MnZn2CoSe4 [P-42m, #111] (-0.75% [001] uniaxial strain) was studied in hybrid DFT (HSE06), where its max. atomic spin moment m_s equals 4.415 Bohr magnetons, its E_strain equals 0.199 meV/atom and its uniaxial normal stress (compression negative) equals -0.352 GPa. Within r2SCAN+D4, LuInO2F2 [Pc, #7] is found to have a highest Γ-point phonon frequency of the simulation cell of 635.3 1/cm. LaZnSi [I41md, #109] was studied in r2SCAN+SOC, where its average DOS within approximately ±0.2 eV of the Fermi level equals 0.656 states/eV per atom. Within rVV10, Ti2S2SeTe [P3m1] (remark: without LO-TO splitting) is found to have an ω_max(Γ) of 343 1/cm. Within r2SCAN+D3(BJ), K2MgH3F [Immm, #71] ((001) plane strained biaxially by -1%) (remark: without LO-TO splitting) is found to have an ω_max(Γ) of 1325 1/cm. BaHgSe2 [Amm2, #38] (+1% [100] uniaxial strain) was studied in PET-MAD-S 1.6 (machine-learned potential), where its mean atomic volume equals 32.2 Å³ per atom. When unstrained BaHgSe2 (Pmc21) is measured, the volume is 30.76 Å³/atom (153 K, diffraction). KCoO2 [P4/nmm, #129] ((001) biaxial strain, ε_∥ = +2%, ε_⊥ = 0) was studied in DFT (LDA) (remark: not the ground state), where its magnetic moment equals 1.00 μ_B/atom. Within rev-vdW-DF2, SrCaCdS3 [C2/c, #15] is found to have a m_e* of 0.26 mₑ. Within sX-LDA, r-BN (+2% uniaxial deformation along [11-20], cell otherwise fixed) is found to have a calculated direct gap E_g,dir of 5.807 eV. In the lab, BN (hexagonal (layered), P63/mmc) shows a smallest direct gap of 6.42 eV (film, 300 K, photocurrent excitation spectroscopy). Within MS-B86bl, Ba2IrZnO6 [Fm-3m, #225] (at 12 GPa) (remark: not the ground state) is found to have a magnetic moment of 0.30 μ_B/atom. Se5S3 [P1] (at 8 GPa) was studied in HSE06+D3, where its mean atomic volume equals 21.1 Å³ per atom. Within r2SCAN+rVV10, Pb6SSeTe4 [P3m1, #156] is found to have a B_0 of 48 GPa.